DFT results

We ran r2SCAN meta-GGA on Cs2TeAt6 [Fm-3m, no. 225] and found that its net magnetization is 0.00 μB per atom. When Ta2NiB2 [P4/mbm, no. 127] is calculated with r2SCAN meta-GGA, the ΔEf is -0.68 eV atom⁻¹. When Ca2Pt2Ge [C2/c] is calculated with DFT (PBE), the ΔEf is -0.95 eV atom⁻¹. When LaAgBiSb [P4/nmm, no. 129] is calculated with r2SCAN meta-GGA, the ΔEf is -0.80 eV atom⁻¹. We ran r2SCAN+D4 on C4H8N2S2 [C2/c, no. 15] and found that its net magnetization is 0.00 μB per atom. When GaCr(BO3)2 [R-3, no. 148] is calculated with r2SCAN+U, the average volume per atom is 8.6 Å³ per atom. We ran r2SCAN meta-GGA on VClF2 [P42/mnm] and found that its largest atomic magnetic moment is 1.52 μ_B, its saturation magnetization is 0.39 T and its E(lowest non-FM order) − E(FM) is 30 meV per magnetic atom. We ran r2SCAN meta-GGA on RbNa2Au2 [I4/mmm, no. 139] and found that its mass density is 5.96 g/cc, its cohesive energy is 2.24 eV atom⁻¹ and its density of states at the Fermi level is 0.31 per eV per atom. When HoScO2Br2 [Amm2, no. 38] is calculated with r2SCAN+rVV10 (remark: 4f moments left out), the net magnetization is 0.00 μB per atom. When SiO2N [I41/amd, no. 141] is calculated with r2SCAN meta-GGA, the net magnetization is 0.00 μB per atom. We ran r2SCAN meta-GGA on ordered VI0.5Br1.5 [Pc, no. 7] and found that its ΔEf is -1.09 eV atom⁻¹. As measured, CdSe (P63mc) has a formation enthalpy of -140 kJ/mol (298 K, thermochemical tables). We ran r2SCAN+rVV10 on wurtzite cadmium selenide [P63mc, no. 186] and found that its ΔEf is -0.73 eV atom⁻¹. Measurements on Ba2PdO3 (Immm) find a volume of 17.39 Å³/atom (diffraction). We ran HSE06 hybrid DFT on Ba2PdO3 [Immm, no. 71] and found that its average volume per atom is 17.4 Å³ per atom. When Rb2KTaSe4 [C2/c, no. 15] is calculated with r2SCAN meta-GGA, the mass density is 3.80 g/cc and the cohesive energy is 3.86 eV atom⁻¹. When CaCu4As2 [R-3m] is calculated with r2SCAN+rVV10, the ΔEf is -0.41 eV atom⁻¹. We ran DFT (PBE) on NiIrB [Fdd2, no. 43] and found that its average volume per atom is 11.3 Å³ per atom. When PbTiTeO6 [P312, no. 149] is calculated with r2SCAN meta-GGA, the average volume per atom is 14.1 Å³ per atom. When TiOsSi [P-62m, no. 189] is calculated with r2SCAN meta-GGA, the ΔEf is -0.79 eV atom⁻¹. We ran r2SCAN meta-GGA on Sr2FeO3F [P4/nmm, no. 129] and found that its net magnetization is 0.00 μB per atom. We ran PBE0 on ScAl(OH)6 [R-3, no. 148] and found that its average volume per atom is 7.8 Å³ per atom. As measured, In2Se3 (orthorhombic) has a density of 5.67 g/cm³. As measured, In2Se3 (phase not stated) has a cohesive energy of 3.05 eV per atom (heats of formation). When gamma-indium(III) selenide [P61, no. 169] is calculated with r2SCAN+rVV10, the mass density is 5.37 g/cc, the energy relative to competing phases is -20 meV/atom and the cohesive energy is 3.35 eV atom⁻¹. We ran r2SCAN meta-GGA on Y2MgSn2 [P4/mbm, no. 127] and found that its mass density is 5.52 g/cc, its energy relative to competing phases is 14 meV/atom, its cohesive energy is 4.03 eV atom⁻¹ and its density of states at the Fermi level is 0.30 per eV per atom. When Y3ScO6 [R3, no. 146] is calculated with HSE06 hybrid DFT, the computed lowest direct bandgap is 6.26 eV. When NaMoO2 [R-3m, no. 166] (spin-unpolarized) is calculated with r2SCAN meta-GGA, the mass density is 6.10 g/cc, the cohesive energy is 4.91 eV atom⁻¹ and the density of states at the Fermi level is 0.261 per eV per atom.